r2SCAN with HSE06 band edges gives an aluminum atom occupying a zinc lattice site (Al_Zn) in NaZnP (space group P4/nmm) a transition level above valence band (+1/0) of 1.75 eV and a transition level below conduction band (+1/0) of 0.02 eV.
r2SCAN gives the Y2RhGa3(001) surface (space group Cm) (YGa-terminated, with Ga beneath and, on the other side, YRh-terminated, with Ga beneath) a mean surface energy of 1.18 J/m² and a mean tensile surface stress averaged over directions of -0.2 N/m.
r2SCAN with HSE06 band edges predicts that an aluminum atom occupying a silicon lattice site (Al_Si) in orthorhombic beryllium silicon nitride (space group Pna2_1) (in the growth limit that most favours this defect) (remark: further charges may be stable) has a formation energy with Fermi level at valence band top (charge 0) of 2.70 eV and a formation energy with Fermi level at valence band top (charge -1) of 3.52 eV.
r2SCAN predicts that the Y2MoCrSi2C(100) surface (space group Cm) (Y-terminated, with C beneath) has a work function of 2.6 eV.
r2SCAN predicts that the (100) surface of Sb6O7(SO4)2 (space group Ccc2) (ending in O over O, S, SbO, O, O, O, Sb, Sb and O) has a filled surface states above valence top of 0.45 eV, an empty surface states below conduction bottom of 0.21 eV and a tensile surface stress averaged over directions of -0.1 N/m.
r2SCAN predicts that the VCr2AlB4(001) surface (space group Pmmm) (terminated by half a plane of Al, with Cr beneath) has a moment within spheres of topmost atoms (Cr) of 1.93 μB.
HSE06 gives a (10-12)-oriented surface of SrAl12O19 (strontium hexaluminate) (space group P6_3/mmc) (terminated by O (out of AlO), with half a plane of Al, AlO, O, 3 Al, Al2O8, O, 5 O, Sr, Al (out of AlO) and Al3O2 beneath, from the bulk band edges) an electron affinity of 0.7 eV.
r2SCAN with HSE06 band edges predicts that a holmium atom occupying a zinc lattice site (Ho_Zn) in ordered inverse spinel dizinc stannate (space group P4_122) (4c site (0.25, 0.25, 0.38)) (remark: 4f levels left out) has a transition level above valence band (+1/0) of 3.23 eV and a transition level below conduction band (+1/0) of 0.03 eV.
r2SCAN gives the BaCoS2(001) surface (space group P-1) (BaCoS2-terminated, with BaCoS2, pattern: 1 of 2 that end so beneath) a tensile surface stress averaged over directions of 0.4 N/m.
HSE06 gives the nitrogen–vacancy complex (N_S–V_W) in 2H-tungsten disulphide a binding energy (positive if they attract) (Fermi level at the valence band's top) of -0.02 eV, a binding energy (positive if they attract) (Fermi level at mid-gap) of -0.50 eV and a binding energy (positive if they attract) (between neutral defects) of -0.02 eV.
r2SCAN predicts that CuCdGaS3 (space group Cm) has a formation energy of -0.7 eV per atom.
r2SCAN with HSE06 band edges predicts that a beryllium atom occupying a boron lattice site (Be_B) in HoAl3(BO3)4 (holmium aluminium borate) (space group R32) (at (0.44, 0, 0.5) on a 9e lattice site) (remark: further charges may be stable) has an emission width at 300 K (electron capture at charge 0) of 0.85 eV.
r2SCAN+rVV10 predicts that the InSiSe3(001) surface (space group C2/m) (Se-terminated, with Si beneath) has a surface energy of 0.1 J/m².
r2SCAN+U predicts that the Ba3NiSb2O9(10-10) surface (space group P6_3/mmc) (terminated by half a plane of Ba2Ni2, with O beneath) has an outer atoms move out from slab middle (Ni) of -0.56 Å and an outer atoms move out from slab middle (Ba) of -0.07 Å.
r2SCAN with HSE06 band edges gives a phosphorus-site vacancy (V_P) in ZnSnAsP (space group I2_12_12_1) (remark: further charges may be stable) a zero phonon line (hole capture at charge -1) of 0.70 eV, a relaxation energy (hole capture at charge -1) of 0.15 eV, a mean phonon energy (hole capture at charge -1) of 17 meV, a lower bound on the Huang Rhys factor (hole capture at charge -1) of 8.7, a classical barrier to nonradiative capture (hole capture at charge -1) of 0.52 eV and an emission peak if radiative (hole capture at charge -1) of 0.55 eV.
r2SCAN predicts that Sr2YTaO6 (strontium yttrium tantalate) (space group P2_1/c) has a volume of 14 Å³ per atom. Measurements on it find a volume of 14.04 Å³/atom (293 K, diffraction).